{"compound": "WNbRuNi", "space_group": "Pmmm", "method": "PBEsol", "theoretical band gap [eV]": 0.00}
{"compound": "Cs2HfBr2I4", "space_group": "C2/m", "method": "AM05", "theoretical band gap [eV]": 2.21}
{"compound": "RhAl", "space_group": "P4/mmm", "system": "same cell size and shape as AgAl", "method": "PBEsol", "theoretical band gap [eV]": 0.00}
{"compound": "rock-salt HfN", "space_group": "Fm-3m", "system": "+2% biaxial strain in the (111) plane", "method": "HSE06", "theoretical band gap [eV]": 0.00, "expt.": "unstrained HfN (Fm-3m): band gap 0 eV (a metal, no gap)"}